Crystal; Symmetry; Case; Functional; Remark; Calculated energy gap [eV]; experimental value
trigonal MgHgZnTe3; P3m1; -3% (0001) biaxial strain; PBE0@PBE; -; 1.74; -
GeTa2C2Sn; P3m1; -; SCAN; -; 0.00; -
alpha-GeSe; Pnma; -2% (100) biaxial strain; HSE06@PBE; -; 0.91; unstrained GeSe (Pnma): band gap = 1.0 eV (single crystal, optical absorption)
zinc-blende GeC; -; +2% (001) biaxial strain; GW (G₀W₀@PBE); -; 1.92; -
normal spinel Mg2SnO4; -; -; PBE0; -; 4.24; -
ScAlO3; I4/mcm; -; r2SCAN; -; 3.22; -
Li2BiNbO6; P4/m; at 4 GPa; rVV10; doubtful: the gap is so narrow that the bands may be crossed or inverted; 0.14; -
monoclinic Mg2Zn3O5; C2/m; shear strain of +3% between the [010] and [100] directions; PBE; -; 1.58; Zn0.6Mg0.4O (alloy, wurtzite, P63mc): optical gap = 4.35 eV (film, 298 K, direct-gap plot, excitonic edge, barrier layer, optical transmittance)
trigonal K3CuCr2O8; P-3m1; -; HSE06; -; 2.26; -
AlInGa2O6; P-3m1; -; HSE06; -; 3.89; -
ZrTaSiPb; Pmmm; at 12 GPa; PBE; -; 0.00; -
In2B4N3P3; P3m1; -; LDA; -; 0.00; -
monoclinic GeSiO4; P21/c; +0.5% uniaxial strain parallel to [100]; PBEsol; -; 2.73; -
monoclinic MgZrO3; Cm; -1.2% (001) biaxial strain; HSE06@PBE; -; 4.88; -
triclinic Li2CoTiO4; P1; Cm-type ordering; PBE; -; 0.19; -
tetragonal ZrW3O8; P-4m2; -; PBE; -; 0.00; -
HgZnCl4; -; two-dimensional structure, using the HgZnBr4 cell parameters; HSE06@PBE; -; 3.88; -
tetragonal TaMo2; I4/mmm; -; PBEsol; -; 0.00; -
orthorhombic Ti4Si3Ge; Fmmm; +1.2% uniaxial strain parallel to [001]; PBEsol; -; 0.00; -
SbInSeTe2; -; two-dimensional structure, using the SbBiSeTe2 cell parameters; r2SCAN; -; 0.80; -
monoclinic LaLuF6; P2/m; using the YLuF6 cell parameters; HSE06; -; 8.83; -
MoSTe; R3m; -; GW (G₀W₀@PBE); -; 0.57; -
trigonal TiSiC2; P3m1; using the HfSiC2 cell parameters; GW (G₀W₀@PBE); -; 1.70; -
monoclinic LiAgP2S6; C2; -1% (010) biaxial strain; GLLB-SC; -; 2.48; -
wurtzite GaP; P63mc; -; HSE06@PBE; -; 2.16; GaP (P63mc): band gap = 2.19 eV (nanostructure, film, 10 K, photoluminescence excitation)
orthorhombic SnGe3O8; Immm; -; HSE06@PBE; -; 3.00; -
tetragonal AuBiZr2O6; P4/mmm; -; PBE0; -; 1.60; -
tetragonal Ru3Pt2Ni3; P4mm; using the Fe3Pt2Ni3 cell parameters; PBE; -; 0.00; -
SnSe2; -; two-dimensional structure, -1.5% equibiaxial in-plane strain; PW91; -; 0.71; -
trigonal HfSSe; P3m1; +2% [11-20] uniaxial strain, lateral dimensions fixed; HSE06; doubtful: the step to a band edge, which was taken from another method's bands, may not hold here; 1.32; -
tetragonal CaCdF4; P4/mmm; -1.6% (100) biaxial strain; PBE; -; 4.14; -
Pb2HfZrO6; P4/mmm; at 4 GPa; HSE06@PBE; -; 3.51; -